DFT results

| Compound | Symmetry | System | expt. | Functional | Remark | Result |
|---|---|---|---|---|---|---|
| Ga5Al3N4P4 | R3m | - | - | optB88-vdW | doubtful: it includes the strain energy of another functional's geometry | heat of formation -0.51 eV/atom |
| Ti2NbMoSi4 | Pmmm | - | - | r2SCAN | - | V/N 14.8 Å^3/atom |
| Mn2Co2PtNi3 intermetallic | C2/m | - | - | PBEsol | not the ground state | mass density 10.87 g/cm³; average nearest-neighbor distance 2.519 Å; lattice parameter along the a axis 8.768 Å; unit-cell edge length b 5.041 Å; c-axis length 5.038 Å; lattice parameter β (conventional cell) 124.7 ° |
| Pb2GeF8 | C2/m | - | - | PET-MAD-S 1.6 (machine-learned potential) | - | V/N 15.6 Å^3/atom |
| LaHgPb | P63mc | - | - | PBEsol | - | N(E) within ~0.2 eV of EF 0.605 states/eV per atom; GH 21.75 GPa; Young's modulus (Voigt–Reuss–Hill average) 57.62 GPa; elastic stiffness constant C11 90.81 GPa; elastic stiffness constant C12 62.59 GPa; elastic stiffness constant C13 33.45 GPa |
| GaB2As3 | P63mc | - | - | HSE06 | - | calculated Eg 0.59 eV |
| VCr7 intermetallic | P4/mmm | - | - | HSE06 | - | incompressibility 285 GPa |
| Fe3Ir3Co8 intermetallic | Cmmm | uniaxial strain ∥ [010]: -1.5% | - | PBEsol | - | longest center-to-vertex distance in the Ir coordination polyhedron 2.612 Å; average strain perpendicular to the loading direction 0.476 % |
| Mn4AuC2As | P-6m2 | - | - | r2SCAN | - | heat of formation -0.11 eV/atom |
| α-quartz GeO2 | P3121 | - | volume 13.54 Å³/atom (298 K, diffraction) | PBEsol | - | V/N 13.6 Å^3/atom |
| Sn4Se3Te | - | sheet | - | PBEsol | - | CBM depth below vacuum 3.51 eV |
| L12 TiIr3 | - | external pressure of 6 GPa | TiIr3 (Pm-3m) at ambient pressure: volume 14.36 Å³/atom (diffraction) | r2SCAN | - | V/N 14.0 Å^3/atom |